Calculated properties

TaMoO₅ in #51 by hybrid DFT (HSE06) -> density of states N(E) averaged over approximately EF ± 0.4 eV 0.231 states/eV per atom
In₂GaAlP₄ in #160, biaxial ε∥ = +0.8%, (0001) plane by DFT (LDA) -> harmonic average of the effective mass of holes over crystal directions 0.193 m_e
MoCo₃ in #166 by MACE-MPA-0 (machine-learned potential) -> formation energy per atom -0.03 eV atom⁻¹; vs lab value: MoCo3 (P63/mmc): formation enthalpy -21.2 kJ/mol (298 K, solid-electrolyte emf data)
Mg2PbSnSe4 in P2/m by TASK -> calculated minimum direct energy gap 1.672 eV
C₄H₁₂F₄O₂Se₂Sn₂ in #2 by HSE06+D3(BJ) (remark: doubtful) -> effective mass of electrons 1.73 m_e
Au2CdTe2 in P21/m by PET-OMat-S (machine-learned potential) (remark: without LO-TO splitting) -> top zone-centre optical mode 130 cm⁻¹
CrPO₄ in #63, at a pressure of 15 GPa by DFT-PBEsol (remark: doubtful: two programs disagree under PBEsol) -> largest local magnetic moment (spin contribution) 2.771 Bohr magnetons; vs lab value: CrPO4 (β, CrVO4 type, Cmcm) at ambient pressure: ordered moment 2.5 μB (for Cr, neutron diffraction)
Sc₄SnTe₃ in #221 by DFT (r2SCAN) -> polycrystalline Poisson's ratio ν (Hill average) 0.259, longitudinal wave speed cL in a polycrystal 4.650 km/s, isotropic aggregate VS 2.654 km/s, Debye temperature derived from elastic moduli 298.1 K
AlB₂N₂P in #156 by DFT (r2SCAN) -> harmonic average of the effective mass of holes over crystal directions 0.369 m_e
Ba₂IrPtSe₆ in #225, at a pressure of 4 GPa by PET-MAD-S 1.6 (machine-learned potential) -> atomic volume 24.6 Å³/atom
Y₂Ag₆Al in #12 by DFT (LDA) (remark: doubtful: it includes the strain energy of another functional's geometry) -> formation energy per atom -0.24 eV atom⁻¹
VMoB₃ in #38, ordering with Amm2 symmetry, 56% of pairs unlike by HSE12s (remark: doubtful: it includes the strain energy of another functional's geometry) -> energy relative to the C2/m ordering -5.148 meV per atom
MnRh₂Pt₆ in #12 by DFT (r2SCAN) (remark: not the ground state) -> density of states N(E) averaged over approximately EF ± 0.2 eV 1.163 states/eV per atom, spin polarisation of the electronic states near the Fermi level 20.35 %, largest local magnetic moment (spin contribution) 4.055 Bohr magnetons
ZrScAg₈ in #12 by PET-MAD-S 1.6 (machine-learned potential) -> atomic volume 18.2 Å³/atom
Cu₃PSe₄ in #31, biaxial ε∥ = -2%, (001) plane by DFT-PBEsol -> strain energy 7.394 meV per atom, half-trace of the in-plane stress tensor (compression negative) -2.928 GPa
AgAuIn₈ in #21 by MS2 (remark: doubtful) -> density of states N(E) averaged over approximately EF ± 0.2 eV 0.390 states/eV per atom